Calculated properties

Compound  Symmetry  Case  experiment  Functional  Remark  Volume [Å³/atom]
WSiC2  P-4m2  -  -  GGA-PBEsol  -  11.7
Al$_5$As$_2$Sb$_3$  I$\bar{4}$m2  (001) plane strained biaxially by +1.5%  -  PBE+D3(BJ)  -  27.0
HfO2  Pca21  +2% biaxial strain in the (001) plane  unstrained HfO2 (P21/c): volume = 11.53 Å³/atom (diffraction)  PET-OMat-S (machine-learned potential)  -  11.6
Bi$_3$Te$_2$Se  P3m1  -4.5% [1$\bar{1}$00] uniaxial strain  -  PBE+D3(BJ)  -  31.4
PtPdGeSi  Pmn2$_1$  -  -  MACE-MPA-0 (machine-learned potential)  -  15.8
HfNiAu$_3$  Pnma  -  -  GGA-PBE  -  16.8
Ca$_2$ZnO$_3$  Immm  (001) plane strained biaxially by +1.2%  -  rigid-ion Morse (force field)  -  12.4
W$_2$Ta$_2$S$_3$Se$_5$  P3m1  -  -  vdW-DF-cx  -  20.1
KBiTi$_2$O$_6$  I$\bar{4}$2m  -  -  MACE-MPA-0+D3(BJ) (machine-learned potential)  -  11.7
Ba$_3$Cr$_2$TeO$_9$  P6$_3$mc  -  -  PBE+U  -  14.0
RuPtInSb  Cm  (001) plane strained biaxially by -1.2%  -  GGA-PBE  -  19.4
W3MoS4Se4  Cm  -0.8% biaxial strain in the (100) plane  -  PBE+D3(BJ)  -  18.4
Hf$_2$ZrS$_6$  C2/m  -  -  PET-OMat-S+D3(BJ) (machine-learned potential)  -  21.6
perovskite potassium magnesium trifluoride  Pm$\bar{3}$m  (001) plane strained biaxially by +1%  unstrained KMgF3 (Pm-3m): volume = 12.70 Å³/atom (diffraction)  GGA-PBEsol  -  12.8
calcium copper oxychloride (Ca$_2$CuO$_2$Cl$_2$)  I4/mmm  (001) plane strained biaxially by -1.2%  unstrained Ca2CuO2Cl2 (I4/mmm): volume = 15.99 Å³/atom (diffraction)  PET-OMAD-S (machine-learned potential)  -  15.5
NaCl-type hafnium monocarbide  -  (001) plane strained biaxially by -3%  -  RPBE  -  12.2
Cd8SSe7  Pm  -  -  PET-OMAD-S+D3(BJ) (machine-learned potential)  -  26.8
Fe$_4$Co$_3$Pt  P4/mmm  -  -  EAM (force field)  doubtful: it relaxed to a cell whose proportions differ from the given one's by over 8%  11.4
NbTaCo$_6$  P4/mmm  -  -  GGA-PBE  -  12.0
fcc tungsten  -  -  W (Im-3m): volume = 15.85 Å³/atom (298 K, diffraction)  WC  -  16.1
WSSe  P$\bar{3}$m1  +0.75% [11$\bar{2}$0] uniaxial strain  -  optB88-vdW  -  19.9
Sn$_2$GeSiO$_8$  Cmm2  -  -  MACE-MPA-0 (machine-learned potential)  -  10.6
cubic perovskite SrNbO$_3$  -  -  SrNbO3 (Pnma): volume = 13.07 Å³/atom (diffraction)  CHGNet 0.3.0 (machine-learned potential)  -  13.7
Hg$_2$Zn$_3$SeTe$_4$  Imm2  (001) plane strained biaxially by +1.5%  -  Stillinger-Weber (force field)  -  29.6
TiSiO4  Cmmm  -  -  DFT-LDA  -  8.9
YGaAl$_2$N$_4$  P$\bar{4}$2m  -  -  PET-OMat-S (machine-learned potential)  -  12.7
InNb$_2$AsS$_4$  P$\bar{3}$m1  -  -  GGA-PBE  -  20.3
ZrTiSi4  F222  -  -  AM05  -  15.0
KLi$_2$BN$_2$  I4/mmm  -  -  GGA-PBE  -  11.9
Sr$_2$MgB$_2$O$_6$  C2/m  (010) plane strained biaxially by -0.75%  unstrained Sr2MgB2O6 (C2/m): volume = 11.35 Å³/atom (113 K, diffraction)  GGA-PBE  -  11.6
LaLuAl$_2$O$_6$  R32  -1% [0001] uniaxial strain  -  MACE-MPA-0+D3(BJ) (machine-learned potential)  -  10.3
LiBeSb  P6$_3$mc  -  volume = 16.78 Å³/atom (diffraction)  GGA-PBEsol  -  16.6